DFT results

SnC in P42/mnm, +0.5% uniaxial strain along [001] by r²SCAN => unit-cell parameter a 6.141 Å, cell parameter along the c axis 3.584 Å, D$_{calc}$ 6.425 g cm⁻³, average nearest-neighbor distance 2.161 Å, shortest C–neighbor distance in the first coordination shell 2.161 Å, largest C–ligand distance in the first coordination shell 2.216 Å
HfTa2Nb2 in C2/m by HSE => density of states N(E) averaged over approximately E$_{F}$ ± 0.2 eV 1.044 states/eV per atom
Mg2SeTe in P3m1, -1.5% biaxial strain in the (0001) plane by r²SCAN => strain-induced change in total energy 3.224 meV/atom, average in-plane stress (σ$_{xx}$ + σ$_{yy}$)/2 (tensile > 0) -1.165 GPa
Ga$_{2}$AlAsSb$_{2}$ in P3m1, trigonal, ε_[0001] = +2.25%, uniaxial by PET-OMat-S (machine-learned potential) (remark: without LO-TO splitting) => highest Γ-point phonon frequency 308 1/cm
Ba2CuSeO6 in Fm-3m by PBEsol+SOC (remark: doubtful) => density of states N(E) averaged over approximately E$_{F}$ ± 0.2 eV 0.642 states/eV per atom, largest on-site spin moment 0.002 μB
Fe$_{3}$GeAl$_{2}$ in P4/mmm, tetragonal by GGA-PBEsol => D$_{calc}$ 7.110 g cm⁻³, average nearest-neighbor distance 2.440 Å, unit-cell parameter a 2.847 Å, cell parameter along the c axis 8.475 Å, average distance from the Ge site to its 8 nearest neighbors 2.424 Å
NbWVC3 in Cm by r²SCAN => electron-phonon coupling constant λ 0.832, conduction-electron mean free path at 300 K 2.096 nm
MgTaNi2 in P4/mmm by GGA-PBEsol => room-temperature resistivity 17.0 μΩ-cm
BaAgCuZn in R3m by SevenNet-l3i5 (machine-learned potential) => bulk modulus B 44 GPa
Be$_{2}$CdSe$_{3}$ in Cc, monoclinic by MACE-MPA-0 (machine-learned potential) => G$_{Hill}$ 30.41 GPa, E$_{Hill}$ 78.56 GPa, largest normal-mode wavenumber at the simulation cell's Brillouin-zone center 490.1 1/cm, Voigt-Reuss-Hill Poisson ratio ν$_{VRH}$ 0.292, v$_{L}$ (polycrystal) 4.625 km/s, polycrystalline transverse sound velocity 2.507 km/s
AgBiF$_{4}$ in I4$_{1}$/amd, tetragonal, +2.4% (001) biaxial strain, out-of-plane dimension fixed by CAM-B3LYP => calculated bandgap energy 8.13 eV
InBiO$_{2}$ in P6$_{3}$/mmc, hexagonal by r²SCAN => unit-cell parameter a 3.352 Å, cell parameter along the c axis 13.81 Å, D$_{calc}$ 8.789 g cm⁻³, average nearest-neighbor distance 2.255 Å, shortest In–neighbor distance in the first coordination shell 2.214 Å, largest In–ligand distance in the first coordination shell 2.214 Å
TaPt in Pmma, orthorhombic by HSE => polycrystalline transverse sound velocity 2.155 km/s, elastic Debye temperature θ$_{D}$ 285.6 K
LaNiGa$_{3}$ in I-4m2, tetragonal by LDA => density of states N(E) averaged over approximately E$_{F}$ ± 0.2 eV 0.476 states/eV per atom
YRu$_{2}$GeSi in I4mm, tetragonal by r2SCAN+SOC => calculated bandgap energy 0.00 eV
In$_{3}$Ga$_{2}$AlP$_{6}$ in C222, orthorhombic by GGA-PBEsol (remark: without LO-TO splitting) => highest Γ-point phonon frequency 415 1/cm
stannite Cu$_{2}$MnSnS$_{4}$ in I-42m, tetragonal, +1.5% (110) biaxial strain, out-of-plane dimension fixed by GGA-PBEsol (remark: without LO-TO splitting) => highest Γ-point phonon frequency 316 1/cm
Ca$_{2}$CuO$_{3}$ in Immm, orthorhombic, uniaxial strain ∥ [100]: -3%, transverse dimensions constant by r²SCAN => density of states N(E) averaged over approximately E$_{F}$ ± 0.2 eV 0.114 states/eV per atom, strain-induced change in total energy 7.010 meV/atom, σ$_{uniaxial}$ (tensile > 0) -6.217 GPa
BiInF$_{4}$ in C2/c, monoclinic by PET-MAD-S 1.6 (machine-learned potential) => bulk modulus B 16 GPa
FeSi-type RuSi in P213 by LDA => calculated direct band gap 0.311 eV; vs measured: band gap = 0.26 eV (electrical transport)
Na$_{2}$InI$_{3}$ in Immm, orthorhombic by HSE => calculated bandgap energy 2.92 eV
NiSc$_{2}$S$_{4}$ in C2/m, monoclinic by rVV10 (remark: not the ground state) => directional harmonic mean hole mass ⟨1/m$_{h}$*⟩⁻¹ 0.955 m_e, G$_{Hill}$ 25.35 GPa, E$_{Hill}$ 64.83 GPa, largest normal-mode wavenumber at the simulation cell's Brillouin-zone center 350.5 1/cm, largest on-site spin moment 1.287 μB, Voigt-Reuss-Hill Poisson ratio ν$_{VRH}$ 0.279
Mg$_{6}$Ti$_{2}$NbPb$_{3}$ in C2/m, monoclinic by SevenNet-0 (machine-learned potential) => bulk modulus B 59 GPa
In$_{2}$GaP$_{2}$As in Cm, monoclinic by PET-OMat-S (machine-learned potential) (remark: without LO-TO splitting) => highest Γ-point phonon frequency 334 1/cm